Computed values

According to DFT-r2SCAN, KLaO2 [P63/mmc] has a calculated min. direct gap of 4.292 eV.
According to DFT-HSE06, rhombohedral Cd₃Zn₄S₇ [R3m, no. 160] has a calculated min. direct gap of 2.431 eV.
According to HISS, trigonal Hg₂BeSSe₂ [P3m1, no. 156] has a calculated min. direct gap of 0.822 eV and a hole conductivity effective mass (directional harmonic mean) of 0.257 m0.
At the DFT-HSE06 level, Cs4AuHCl2 [P2/m] (+1.5% uniaxial strain along [010], other dimensions held) shows a calculated min. direct gap of 3.321 eV, a strain energy of 0.500 meV atom⁻¹ and a σ (uniaxial, tension positive) of 0.241 GPa.
At the DFT-HSE06 level, orthorhombic Be₄MgSe₄Te [Imm2, no. 44] shows a calculated min. direct gap of 2.477 eV and a hole conductivity effective mass (directional harmonic mean) of 0.461 m0.
At the B1WC level, tetragonal Li₃SbTe₄ [I4̄2m, no. 121] shows a calculated min. direct gap of 1.746 eV.
According to DFT-HSE06, rhombohedral Mg₂Hg₂ZnS₅ [R3m, no. 160] has a calculated min. direct gap of 1.492 eV.
At the DFT-HSE06 level, rhombohedral GaAl₄AsSb₄ [R3m, no. 160] (-3% biaxial strain in the (0001) plane) shows a calculated min. direct gap of 0.591 eV, a strain energy of 21.09 meV atom⁻¹ and a direction-averaged in-plane stress σip (positive for tension) of -4.191 GPa.
At the CAM-B3LYP+SOC level, rhombohedral HgZn₃Se₂Te₂ [R3m, no. 160] (-1% uniaxial strain along [1-100]) shows a calculated min. direct gap of 2.411 eV, a strain energy of 0.567 meV atom⁻¹ and a σ (uniaxial, tension positive) of -0.674 GPa.
At the HSE06@PBE level, cubic perovskite cesium cadmium chloride (+3% biaxial strain in the (001) plane) shows a calculated min. direct gap of 3.430 eV. In experiments on unstrained CsCdCl3 (P63/mmc), the optical gap is 4.75 eV (optical absorption).
At the DFT-HSE06 level, WZ aluminum arsenide (+2.4% uniaxial strain along [0001], other dimensions held) shows a calculated min. direct gap of 2.535 eV. Experimentally, unstrained AlAs (zincblende, F-43m) has a smallest direct gap of 3.0 eV.
According to DFT-HSE06, cubic TaRuAs [F4̄3m, no. 216] has a calculated min. direct gap of 1.746 eV.
According to DFT-HSE06, monoclinic Ba₂LaBiO₆ [C2/m, no. 12] (-1.5% uniaxial strain along [010]) has a calculated min. direct gap of 3.916 eV, a strain energy of 1.638 meV atom⁻¹ and a σ (uniaxial, tension positive) of -2.075 GPa. Experimentally, unstrained Ba2LaBiO6 (C2/m) has a band gap of 1.6 eV (optical absorption).
At the mBJ level, Sr2Ca2Bi2S [I4/mmm] (-1.5% uniaxial strain along [001]) shows a calculated min. direct gap of 1.322 eV.
At the DFT-HSE06 level, orthorhombic indium monosulfide (InS) [Pnnm, no. 58] (-0.5% biaxial strain in the (100) plane) shows a calculated min. direct gap of 2.608 eV. In experiments on unstrained InS (orthorhombic, Pnnm), the smallest direct gap is 2.58 eV (single crystal, 10 K, optical absorption).
At the DFT-HSE06 level, orthorhombic LaMoN₃ [Pmc2₁, no. 26] shows a calculated min. direct gap of 2.308 eV.
At the DFT-PBEsol level, CdSnO3 [P21/m] (-2.25% uniaxial strain along [010]) shows a calculated min. direct gap of 0.827 eV. Experiment gives unstrained CdSnO3 (Pnma) a band gap of 3.0 eV (powder).
At the DFT-HSE06 level, orthorhombic Zn₂CdHgS₃Se [Amm2, no. 38] (+1.5% biaxial strain in the (100) plane) shows a calculated min. direct gap of 1.411 eV, a strain energy of 3.662 meV atom⁻¹ and a direction-averaged in-plane stress σip (positive for tension) of 1.655 GPa.
According to DFT-HSE06, high-pressure clinoenstatite (MgSiO3) [C2/c] has a calculated min. direct gap of 6.806 eV. In the lab, MgSiO3 (enstatite, Pbca) shows a band gap of 8.8 eV (300 K, normal-incidence specular reflectance).
According to evGW0@r²SCAN, orthorhombic gallium(III) sulfide (Ga₂S₃) [Imm2, no. 44] (+1% biaxial strain in the (001) plane, other dimensions held) has a calculated min. direct gap of 3.325 eV. In the lab, unstrained Ga2S3 (Cc) shows a band gap of 3.2 eV.
According to DFT (LDA), monoclinic NaHClBr [Cm, no. 8] (-0.75% biaxial strain in the (100) plane) has a calculated min. direct gap of 4.243 eV.
At the DFT-PBEsol level, cubic Ba₂TlNbO₆ [Fm3̄m, no. 225] shows a calculated min. direct gap of 2.571 eV.
According to DFT-HSE06, trigonal GaAl₅N₃P₃ [P3m1, no. 156] has a calculated min. direct gap of 0.195 eV.
At the DSH level, trigonal calcium nitride (Ca₃N₂) [P3̄m1, no. 164] shows a calculated min. direct gap of 3.291 eV. In experiments on Ca3N2 (α, anti-bixbyite, Ia-3), the band gap is 1.55 eV.